First-principles data

Hf2Zr2C (P4/mmm), m/n superlattice, m = 1, n = 1
functional: PET-OMAD-S (machine-learned potential)
G_Hill: 61.08 GPa
isotropic Young's modulus in the Voigt–Reuss–Hill (VRH) scheme: 158.1 GPa
highest Γ-point phonon frequency of the simulation cell: 571.5 cm-1
VRH Poisson's ratio: 0.294
longitudinal sound velocity vl (polycrystalline): 4.632 km s⁻¹
isotropic aggregate VS: 2.502 km s⁻¹

ScRuGa (Imma)
functional: HSE06
computed bandgap: 0.00 eV

Y2CuAgO4 (P-6m2), 1 + 1 superlattice
functional: HSE06+BSE
remark: doubtful: the reference from which the result counts may be unsound
exciton binding energy (lowest direct state): 0.723 eV

MgP2 (I4122)
functional: MACE-MPA-0 (machine-learned potential)
C44: 18.77 GPa
highest Γ-point phonon frequency of the simulation cell: 347.9 cm-1
VRH Poisson's ratio: 0.371

Ti6CN2 (P-31m)
functional: MACE-MPA-0 (machine-learned potential)
C44: 30.74 GPa
highest Γ-point phonon frequency of the simulation cell: 595.0 cm-1
VRH Poisson's ratio: 0.326
longitudinal sound velocity vl (polycrystalline): 7.303 km s⁻¹
isotropic aggregate VS: 3.713 km s⁻¹
Debye temperature from elastic constants: 531.5 K

YScN2 (P4/mmm), m/n superlattice, m = 3, n = 3
functional: PET-OMat-S (machine-learned potential)
G_Hill: 129.0 GPa
isotropic Young's modulus in the Voigt–Reuss–Hill (VRH) scheme: 307.9 GPa
VRH Poisson's ratio: 0.194
longitudinal sound velocity vl (polycrystalline): 8.173 km s⁻¹
isotropic aggregate VS: 5.038 km s⁻¹
Debye temperature from elastic constants: 699.8 K

ordered MgSn0.5Ge0.5O3 (Amm2), m/n superlattice, m = 2, n = 2
functional: evGW0@r2SCAN
remark: doubtful: the result may have an error that comes from the set-up or the analysis
optical absorption threshold at 10 per micron: 5.864 eV

CdZn5S6 (R3)
functional: PBEsol
enthalpy of formation: -0.79 eV/atom

BaAgSb (P63/mmc)
functional: r2SCAN
G_Hill: 28.64 GPa
isotropic Young's modulus in the Voigt–Reuss–Hill (VRH) scheme: 70.48 GPa
C11: 100.8 GPa
C12: 31.68 GPa
C13: 22.30 GPa
C33: 56.50 GPa

Ni3Sn (P63/mmc)
functional: PBEsol
remark: doubtful: the average over energy may be far from the value at the Fermi level itself, and can even change the other way
density of states N(E) averaged over approximately EF ± 0.4 eV: 0.810 states/eV per atom

TaSeS (P3m1), m/n superlattice, m = 3, n = 3
functional: r2SCAN+D3(BJ)
crystallographic density Dx: 7.653 g/cm³
mean nearest-neighbour (NN) spacing: 2.521 angstrom
unit-cell parameter a: 3.423 angstrom
lattice parameter c: 18.73 angstrom
avg. distance from Se to its 3 NNs: 2.584 angstrom
avg. distance from S to its 3 NNs: 2.473 angstrom

beta-MoGe2 (I4/mmm)
functional: HSE06
volume: 14.8 Å3/atom
lab value: MoGe2 (Pnma): volume 15.65 Å³/atom (diffraction)

ordered ZrIr2Sn0.5Si0.5 (Amm2), m/n superlattice, m = 1, n = 1
functional: r2SCAN
volume: 17.0 Å3/atom

LaYScGaC (Pmmm), 3 + 3 superlattice
functional: OFR2
density of states N(E) averaged over approximately EF ± 0.4 eV: 0.507 states/eV per atom

Ir2GaSn (P-6m2)
functional: PET-OMat-S (machine-learned potential)
enthalpy of formation: -0.19 eV/atom

TiNb (P-3m1), m/n superlattice, m = 4, n = 4
functional: HSE06
density of states N(E) averaged over approximately EF ± 0.4 eV: 0.937 states/eV per atom

HfBiSb (Pma2), m/n superlattice, m = 2, n = 2
functional: MS-B86bl
volume: 25.3 Å3/atom

Al2S2Te (I41md)
functional: AM05
enthalpy of formation: -0.87 eV/atom

Mn2Co2Pt2AlGa (Pmn21), 2 + 2 superlattice
functional: r2SCAN
density of states N(E) averaged over approximately EF ± 0.4 eV: 0.246 states/eV per atom
spin polarisation near the Fermi level: 51.70 %
maximum site-projected spin moment: 3.610 μ_B

AlGaS2Te (Imm2), m/n superlattice, m = 1, n = 1
functional: HSE06
enthalpy of formation: -0.84 eV/atom

NbWS4 (R-3m), m/n superlattice, m = 1, n = 1
functional: LDA
density of states N(E) averaged over approximately EF ± 0.4 eV: 0.454 states/eV per atom

B4 MgO
functional: rigid-ion Morse (force field)
compression modulus: 115 GPa
lab value: MgO (phase not stated): bulk modulus 165.7 GPa (100 K, adiabatic)

UOTe (P4/nmm)
functional: PBEsol
remark: doubtful
density of states N(E) averaged over approximately EF ± 0.4 eV: 1.683 states/eV per atom
spin polarisation near the Fermi level: 91.51 %

Zr2Si (P4/nmm)
functional: HSE06
C33: 295.9 GPa
C44: 81.83 GPa
VRH Poisson's ratio: 0.280
longitudinal sound velocity vl (polycrystalline): 5.938 km s⁻¹
isotropic aggregate VS: 3.283 km s⁻¹
Debye temperature from elastic constants: 404.8 K

ordered Ba0.5Sr0.5O (P-6m2), m/n superlattice, m = 3, n = 3
functional: r2SCAN
volume: 18.7 Å3/atom

CuPdSn (I4/mmm)
functional: optB88-vdW
remark: doubtful: it includes the strain energy of another functional's geometry
enthalpy of formation: -0.25 eV/atom

ordered AlGaSe1.5S0.5Te (Cm), m/n superlattice, m = 1, n = 1
functional: SevenNet-l3i5 (machine-learned potential)
Debye temperature from elastic constants: 184.4 K

ordered Hf0.5Zr0.5CuSn0.5Si0.5P (P-4m2), m/n superlattice, m = 2, n = 2
functional: PET-MAD-S 1.6 (machine-learned potential)
compression modulus: 128 GPa

Ta5VPd2 (P-4m2)
functional: r2SCAN
volume: 16.8 Å3/atom

scheelite-type SrMoO4 (I41/a)
functional: PBEsol
enthalpy of formation: -2.61 eV/atom
lab value: formation enthalpy -1549.3 kJ/mol (tetragonal, 298 K)

Co2TiSi2 (I4/mmm)
functional: r2SCAN
volume: 12.6 Å3/atom

CdTiGa2 (P4/mmm)
functional: r2SCAN
density of states N(E) averaged over approximately EF ± 0.4 eV: 0.351 states/eV per atom
G_Hill: 53.26 GPa
isotropic Young's modulus in the Voigt–Reuss–Hill (VRH) scheme: 136.2 GPa
C11: 172.1 GPa
C12: 68.30 GPa
C13: 64.02 GPa